Within HSE06, cesium iodate [R3m, rhombohedral] is found to have a computed E_g of 4.6 eV. In experiments on it, the band gap is 4.2 eV (powder).